Calculated properties

Within HSE, ordered Mg0.5Cd0.5Te (P-4m2, No. 115) (at 1.5 GPa) is found to have a computed smallest direct gap of 2.442 eV.

Mg2HgZnSe4 (I-42m, No. 121) was studied in r²SCAN, where its computed smallest direct gap equals 1.617 eV.

half-Heusler YPdSb (-3.6% biaxial strain in the (001) plane, other dimensions held) was studied in LDA (VWN), where its computed smallest direct gap equals 1.120 eV.

Within r²SCAN0, AlBNP (Pmc21, No. 26) is found to have a computed smallest direct gap of 2.783 eV.

Within DD-r²SCANH, SnHfO3 (R3m, No. 160) is found to have a computed smallest direct gap of 4.355 eV.

AlSbSiS (P3m1, No. 156) was studied in r²SCAN0, where its computed smallest direct gap equals 2.380 eV.

Al4PAs2Sb (P-4m2, No. 115) (on the lattice of Ga4PAs2Sb) was studied in HISS, where its computed smallest direct gap equals 1.878 eV.

Tl2MgGeS4 (I-42m, No. 121) was studied in evGW0@PBEsol, where its computed smallest direct gap equals 1.752 eV.

Within DD-RSH-CAM, LuAu2GaS4 (I-4, No. 82) is found to have a computed smallest direct gap of 2.159 eV.

Measurements on Mg0.5Zn0.5O (alloy, P63mc) find a band gap of 4.5 eV (film). Within mBJ, ordered Mg0.5Zn0.5O (C2/m, No. 12) (-3% uniaxial strain along [010], other dimensions held) is found to have a computed smallest direct gap of 4.461 eV.

Cd2ZnTe3 (P3m1) (+1% biaxial strain in the (0001) plane) was studied in GGA-PBEsol, where its computed smallest direct gap equals 0.663 eV.

Experiment gives unstrained Cu2O (cuprite, simple cubic, Pn-3m) a band gap of 2.12 eV (300 K, time-resolved two-photon photoemission). Within RS-DDH, Cu2O (Pn-3m, No. 224) (+1.5% biaxial strain in the (111) plane) is found to have a computed smallest direct gap of 1.552 eV.

Y2SnMoO8 (I-4) was studied in DD-RSH-CAM, where its computed smallest direct gap equals 5.437 eV.

Measurements on CdSiO3 (P21/c) find a band gap of 5.1 eV (powder, 10 K, synchrotron UV-VUV luminescence excitation edge). CdSiO3 (R-3, No. 148) was studied in GW (G0W0 from HSE06), where its computed smallest direct gap equals 5.024 eV.

In experiments on unstrained LaNbO4 (monoclinic fergusonite, C2/c), the band gap is 4.35 eV (powder, UV-vis diffuse reflectance). LaNbO4 (I41/a) (+1.6% biaxial strain in the (001) plane) was studied in HISS, where its computed smallest direct gap equals 6.714 eV, its energy relative to the unstrained cell equals 5.786 meV/atom and its mean in-plane stress, positive in tension equals 4.035 GPa.

PdSO4 (C2/c, No. 15) was studied in SCAN, where its computed smallest direct gap equals 1.639 eV.